Simulation summary

We ran DFT-LDA on ordered SnS0.75Se0.25 [Pmmm] and found that its volume per atom is 23.7 Å3/atom.
We ran PET-OMAD-S (machine-learned potential) on ordered Mg0.75Hg0.25Te [P-43m] and found that its volume per atom is 33.6 Å3/atom.
We ran SOGGA on MgPtIn [F-43m] and found that its volume per atom is 20.6 Å3/atom.
When Ru2MoZr3 [P4/mmm] is calculated with HSE, the volume per atom is 17.5 Å3/atom.
We ran r²SCAN+rVV10 on RhNbO4 [I41md] and found that its volume per atom is 11.1 Å3/atom.
We ran optB88-vdW on Pb3SnSTe3 [Pmm2] and found that its volume per atom is 34.5 Å3/atom.
We ran PET-OMAD-S (machine-learned potential) on ordered Cs2S0.5Se0.5 [R-3m] and found that its volume per atom is 44.9 Å3/atom.
We ran GGA-PBEsol on NaTaO3 [R3c] and found that its volume per atom is 11.9 Å3/atom. As measured, NaTaO3 (Pnma) has a volume of 11.74 Å³/atom (diffraction).
We ran GGA-PBEsol on AgMnF6 [R-3] (remark: doubtful) and found that its volume per atom is 12.8 Å3/atom.
When BN [P-6m2] (+0.5% uniaxial strain along [0001]) is calculated with GFN1-xTB (tight binding), the volume per atom is 9.3 Å3/atom. In the lab, unstrained BN (F-43m) shows a volume of 5.91 Å³/atom (diffraction).
We ran GGA-PBEsol on Ti3Ir2PtAl3 [P-62m] and found that its volume per atom is 15.1 Å3/atom.
We ran DFT-LDA on ordered CuInTe1.5S0.5 [C2] and found that its volume per atom is 26.1 Å3/atom.
We ran GGA-PBEsol on RhCsSe2 [R-3m] and found that its volume per atom is 24.6 Å3/atom.
When Li2TiN2 [P-3m1] (+1.2% uniaxial strain along [1-100]) is calculated with PET-MAD-S 1.6+D3(BJ) (machine-learned potential), the volume per atom is 8.6 Å3/atom.
We ran r²SCAN on ordered In0.5Ga0.5Y2P3 [Cm] and found that its volume per atom is 26.3 Å3/atom.
When AlWNb2C2 [P6_3mc] is calculated with GGA-PBEsol, the volume per atom is 12.8 Å3/atom.
We ran r²SCAN on YInN2 [Pmn21] and found that its volume per atom is 16.9 Å3/atom.
We ran GGA-PBEsol on ordered BeHgS0.5Te1.5 [Pmm2] and found that its volume per atom is 25.6 Å3/atom.
When RuNiCuAl3 [Amm2] is calculated with MACE-MPA-0 (machine-learned potential), the volume per atom is 13.3 Å3/atom.
When AlB4N3P2 [Cm] is calculated with GGA-PBEsol, the volume per atom is 8.7 Å3/atom.
When La5SbP4 [Immm] is calculated with HSE12s, the volume per atom is 29.1 Å3/atom.
When CuPd3Mn4 [P4/mmm] is calculated with r²SCAN (remark: not the ground state), the volume per atom is 14.6 Å3/atom.
We ran HSE06+D3(BJ) on VPtSSe3 [Pm] and found that its volume per atom is 18.8 Å3/atom.
When BeCN2 [I-4m2] is calculated with TPSS, the volume per atom is 9.6 Å3/atom.
When HfLi2K2Te4 [C222] is calculated with r²SCAN+D3(BJ)-ATM, the volume per atom is 33.6 Å3/atom.
We ran OFR2 on MoVSiGe [Pmm2] and found that its volume per atom is 14.5 Å3/atom.
We ran GGA-PBEsol on AuTaTi [P4/nmm] and found that its volume per atom is 16.8 Å3/atom.
We ran BEEF-vdW on ZnBaTe2O7 [Ama2] (at 2.5 GPa) and found that its volume per atom is 14.5 Å3/atom. As measured, ZnBaTe2O7 (Ama2) at ambient pressure has a volume of 14.12 Å³/atom (296 K, diffraction).
We ran DFT-LDA on Cu2SrO2 [I4_1/amd] (+1.6% uniaxial strain along [110]) and found that its volume per atom is 13.7 Å3/atom.
When Y2Zn4AlGa3 [C222] is calculated with GGA-PBEsol, the volume per atom is 17.6 Å3/atom.
When Sr6SeTe3S2 [C2] is calculated with GGA-PBEsol, the volume per atom is 31.8 Å3/atom.
When SnPb2Se3 [Pmmn] is calculated with PET-OMat-S (machine-learned potential), the volume per atom is 29.4 Å3/atom.